Computed values

cubic perovskite yttrium orthoaluminate by DFT (PBE) => bulk modulus 202 GPa [experiment: YAlO3 (Pnma): bulk modulus 192 GPa (isothermal equation of state from diffraction to 8.8 GPa)]
Al₂GaAs₃ (I4̄m2, #119), with the lattice vectors of GaAl₂P₃ by PET-MAD-S 1.6 (machine-learned potential) => bulk modulus 110 GPa
NbTaC₂ (Pmma, #51), with the lattice vectors of TaNbN₂ by DFT (PBEsol) => bulk modulus 392 GPa
PbCs₂GeI₆ (P4/mmm, #123) by PET-OMat-S (machine-learned potential) => bulk modulus 17 GPa
rubidium hexafluorotitanate (P3̄m1, #164) by DFT (PBE) => bulk modulus 21 GPa
YScAlN3 (P3m1), on the lattice of YScGaN3 by DFT (r2SCAN) => bulk modulus 179 GPa
Ge2CO2 (I-4m2) by PBE+D3 => bulk modulus 76 GPa
SnGe₂C (P6̄m2, #187) by PW91 => bulk modulus 74 GPa
half-Heusler FeTaSb by DFT (r2SCAN) => bulk modulus 188 GPa
tin (I4/mmm, #139) by DFT (PBE) => bulk modulus 32 GPa [experiment: Sn (I41/amd): bulk modulus 58.2 GPa (cast)]
diindium pentatelluride (I4/m, #87) by DFT (PBE) => bulk modulus 13 GPa
AlGaIn₂O₄ (P312, #149) by MACE-MPA-0 (machine-learned potential) => bulk modulus 129 GPa
CoRuWTi (P4mm, #99) by PET-OMat-S (machine-learned potential) => bulk modulus 211 GPa
Hf3Si3N8 (R-3m) by PET-OMat-S+D3(BJ) (machine-learned potential) => bulk modulus 232 GPa
Al₂Cu₂Ag (R3m, #160) by EAM (force field) => bulk modulus 113 GPa
tellurium (Pm3̄m, #221) by r²SCAN+rVV10 => bulk modulus 57 GPa [experiment: Te (trigonal, P3121): bulk modulus 22 GPa]